{"compound": "GdB2C2", "space_group": "P4/mbm", "method": "r²SCAN", "volume per atom [A^3/atom]": 10.5}
{"compound": "Ba₅Nb₃TaO₁₅", "space_group": "P3̄m1", "system": "randomly substituted solid solution", "method": "r²SCAN", "volume per atom [A^3/atom]": 14.4}
{"compound": "β-Mn₂V₂O₇", "space_group": "C2/m", "method": "r2SCAN+U", "volume per atom [A^3/atom]": 12.7, "lab value": "volume 12.85 Å³/atom (diffraction)"}
{"compound": "PtTe₂Se₂", "space_group": "C2/m", "method": "r2SCAN+rVV10", "volume per atom [A^3/atom]": 27.6}
{"compound": "Sc3.75Zr1.25Sn3", "space_group": "P63/mcm", "system": "random alloy", "method": "r²SCAN", "volume per atom [A^3/atom]": 23.2}
{"compound": "(Mo₀.₂₅Cr₀.₇₅)₂B", "space_group": "I4/mcm", "system": "randomly substituted solid solution", "method": "r²SCAN", "volume per atom [A^3/atom]": 10.0}
{"compound": "Ba₆Ni₅O₁₅", "space_group": "R32", "method": "r2SCAN+U", "volume per atom [A^3/atom]": 13.9}
{"compound": "Cd₀.₃₅Zn₀.₆₅SnAs₂", "space_group": "I4̄2d", "system": "randomly substituted solid solution", "method": "r2SCAN+rVV10", "volume per atom [A^3/atom]": 26.0}
{"compound": "ordered Mg₀.₇₅Zn₀.₂₅O", "space_group": "P4̄3m", "method": "r²SCAN", "volume per atom [A^3/atom]": 11.8}
{"compound": "GeF4", "space_group": "I4/mmm", "method": "r2SCAN+rVV10", "volume per atom [A^3/atom]": 11.1, "lab value": "GeF4 (I-43m): volume 16.50 Å³/atom (diffraction)"}
{"compound": "Co21Ge1.5W0.5B6", "space_group": "Fm-3m", "system": "random alloy", "method": "r²SCAN", "volume per atom [A^3/atom]": 9.7}
{"compound": "MoS1.486Se0.514", "space_group": "R3m", "system": "random alloy", "method": "r2SCAN+rVV10", "volume per atom [A^3/atom]": 18.8}